When Hg4SSe2Te (space group R3m) is calculated with r2SCAN, the density is 7.730 g/cm³, the mean distance to the nearest neighbour is 2.656 Å, the lattice constant a is 4.394 Å, the lattice constant c is 43.16 Å and the mean distance from the Hg site to its 4 nearest neighbours is 2.696 Å. We ran HSE12s on tetragonal Zn4AuCu (space group P4/mmm) and found that its density of states within about 0.2 eV of the Fermi level is 0.180 states/eV per atom. We ran PET-OMAD-S (machine-learned potential) on monoclinic Pt4Al3Ge (space group Pm) and found that its shear modulus (Hill average) is 45.07 GPa, its Young's modulus (Hill average) is 123.0 GPa, its highest zone-centre vibration of the computed cell is 343.6 cm⁻¹, its Poisson's ratio (Hill average) is 0.364, its longitudinal speed of sound in a polycrystal is 4.136 km/s and its transverse speed of sound in a polycrystal is 1.910 km/s. We ran LDA on tetragonal Ga2AlBAs4 (space group P-42m) and found that its volume is 19.6 Å³/atom. We ran PBEsol+U on EuZnSi (space group P63/mmc) and found that its volume is 22.1 Å³/atom. In experiments on it, the volume is 23.02 Å³/atom (diffraction). When SrAgSn (space group Imm2) is calculated with OFR2, the density of states within about 0.2 eV of the Fermi level is 0.360 states/eV per atom. We ran TASK on cubic Ba2FeInO6 (space group Fm-3m) (remark: not the ground state) and found that its magnetic moment is 0.31 μB/atom. We ran r2SCAN on orthorhombic Sr3CaS2O2 (space group Cmmm) and found that its mean electronic relative permittivity is 4.101 and its long-wavelength refractive index (mean over directions) is 2.025. When SrAlZn2Ga (space group Imm2) is calculated with PBEsol, the lowest optical phonon at the zone centre (negative if imaginary) is 90.24 cm⁻¹, the electron-phonon coupling constant λ is 0.356 and the electrons' mean free path at 300 K is 10.95 nm. We ran WC on tetragonal Cr4Ru (space group I4/m) (+2% biaxial strain in the (001) plane, other dimensions held) and found that its density of states within about 0.2 eV of the Fermi level is 1.218 states/eV per atom. We ran LDA on WC-type zirconium monotelluride and found that its lowest optical phonon at the zone centre (negative if imaginary) is 210.3 cm⁻¹. When Nb3Co2In3 (space group P-62m) is calculated with r2SCAN, the lowest optical phonon at the zone centre (negative if imaginary) is 93.69 cm⁻¹.